DFT results

Calculations on orthorhombic trilithium tantalate (space group #31) (7.5 GPa) with DD-r2SCANH yield a theoretical band gap of 6.86 eV. Experimentally, Li3TaO4 (alloy, Fm-3m) at ambient pressure has a band gap of 4.65 eV.
With DFT-r2SCAN, we obtain for monoclinic Cu<sub>2</sub>GeO<sub>3</sub> (space group #9) a volume of 12.4 Å³ per atom.
Calculations on 1T-NbTe2 (space group P-3m1) (-0.8% uniaxial strain along [11-20]) with r2SCAN+D3(BJ) yield a theoretical band gap of 0.00 eV. Experiment gives unstrained NbTe2 (phase not stated) a band gap of 0 eV (metallic, no gap).
With DFT-PBEsol, we obtain for HfRhP (space group Pnma) a density of states within about 0.4 eV of the Fermi energy of 0.225 states/eV per atom.
With DFT-PBEsol, we obtain for tetragonal CuAg (space group #123) a density of states within about 0.2 eV of the Fermi energy of 0.285 states/eV per atom.
With DFT-HSE06, we obtain for rhombohedral silver indium disulfide (space group #166) (4 GPa) an a of 3.728 Å, a cell length c of 19.04 Å, a calculated density of 6.236 g/cm^3, a mean nearest-neighbour distance of 2.642 Å, a shortest S–neighbor distance in the first coordination shell of 2.609 Å and a maximum first-shell bond length around sulfur of 2.742 Å. Measurements on AgInS2 (chalcopyrite, I-42d) at ambient pressure find a density of 5 g/cm³ (X-ray). Measurements on AgInS2 (R-3m) at ambient pressure find a = 3.76, c = 19.364 Å (diffraction).
Calculations on tetragonal In<sub>2</sub>AgMnTe<sub>4</sub> (space group #121) (biaxially strained by -3% in the (001) plane) with DFT-PBEsol yield a density of states within about 0.2 eV of the Fermi energy of 0.357 states/eV per atom, a spin polarization P close to the Fermi level of -80.04 %, a maximum spin magnetic moment on a single atom of 3.877 μB, a ΔE vs. the undeformed cell of 5.859 meV/atom and a mean in-plane stress (negative in compression) of -0.979 GPa.
Calculations on orthorhombic MgAgCu<sub>4</sub>Co<sub>2</sub> (space group #25) with DFT-r2SCAN yield a theoretical band gap of 0.00 eV.
Calculations on tetragonal GaInAsSb (space group #123) (0.5 GPa) with DFT (LDA) yield a density of states within about 0.2 eV of the Fermi energy of 0.524 states/eV per atom and a ⟨v<sub>F</sub>⟩ of 8.598 10⁵ m/s.
With DFT-r2SCAN, we obtain for monoclinic ordered InAs<sub>0.25</sub>Sb<sub>0.75</sub> (space group #7) a volume of 33.5 Å³ per atom.
Calculations on monoclinic Pd<sub>3</sub>Fe<sub>5</sub>Co<sub>2</sub> (space group #10) with DFT-PBEsol yield a net spin moment of 1.83 Bohr magnetons per atom.
With HISS, we obtain for orthorhombic SnTi<sub>3</sub> (4 GPa) a density of states within about 0.2 eV of the Fermi energy of 0.570 states/eV per atom.
With MACE-MPA-0 (machine-learned potential), we obtain for orthorhombic Hg<sub>3</sub>AuSr<sub>2</sub> (space group #44) a volume of 28.9 Å³ per atom.
Calculations on orthorhombic CuAlBaS<sub>3</sub> (space group #63) with DFT-PBEsol yield a conduction-band effective mass of 0.29 mₑ.
With DFT-r2SCAN, we obtain for monoclinic Zr<sub>5</sub>HfC<sub>3</sub>N<sub>3</sub> (space group #8) (biaxially strained by -2.4% in the (001) plane) an a of 12.10 Å, a cell parameter along the b axis of 3.150 Å, a cell length c of 7.987 Å, a calculated density of 8.154 g/cm^3, a mean nearest-neighbour distance of 2.254 Å and a shortest C–neighbor distance in the first coordination shell of 2.240 Å.
Calculations on orthorhombic SnPbSe<sub>3</sub> (space group #38) with DFT-r2SCAN (remark: doubtful: the cells may differ in a second way, such as a distortion that only some of them made, so their differences needn't come from the stated change) yield a theoretical band gap of 0.00 eV.
Calculations on trigonal SnPbMgS<sub>3</sub> (space group #156) with MACE-MPA-0 (machine-learned potential) yield an arithmetic mean of the Voigt and Reuss shear moduli of 24.88 GPa, a Young's modulus E in the Hill approximation of 65.00 GPa, a single-crystal elastic constant C11 of 79.97 GPa, a single-crystal elastic constant C12 of 37.36 GPa, a single-crystal elastic constant C13 of 44.23 GPa and a single-crystal elastic constant C33 of 94.83 GPa.
Calculations on Sc5HfN5 (space group C2/m) with DFT-HSE06 yield a density of states within about 0.4 eV of the Fermi energy of 0.230 states/eV per atom.
Calculations on SrMg2Ag4 (space group I4/mmm) with DFT-HSE06 (remark: doubtful) yield a density of states within about 0.2 eV of the Fermi energy of 0.219 states/eV per atom.
With LDA (VWN), we obtain for tetragonal Pt<sub>9</sub>Pd<sub>2</sub>Mn (space group #123) a density of states within about 0.4 eV of the Fermi energy of 1.309 states/eV per atom, a spin polarization P close to the Fermi level of 12.03 % and a maximum spin magnetic moment on a single atom of 3.652 μB.
Calculations on trigonal NiCuRb<sub>2</sub>Cl<sub>6</sub> (space group #164) (biaxially strained by +2% in the (0001) plane) with MACE-MPA-0 (machine-learned potential) yield a volume of 27.2 Å³ per atom.
Calculations on monoclinic cupric molybdate (space group #15) with HISS yield a net spin moment of 0.17 Bohr magnetons per atom.
Calculations on Co2Cu2Ni (space group P-1) (P-1 order with 61% unlike pairs) with optPBE-vdW (remark: doubtful: it includes the strain energy of another functional's geometry) yield a heat of formation of 0.12 eV per atom.
Calculations on orthorhombic GaAlPt<sub>2</sub>NiTi (space group #25) (50% unlike-species pairs, Pmm2 ordering) with MACE-MPA-0 (machine-learned potential) yield a volume of 14.4 Å³ per atom.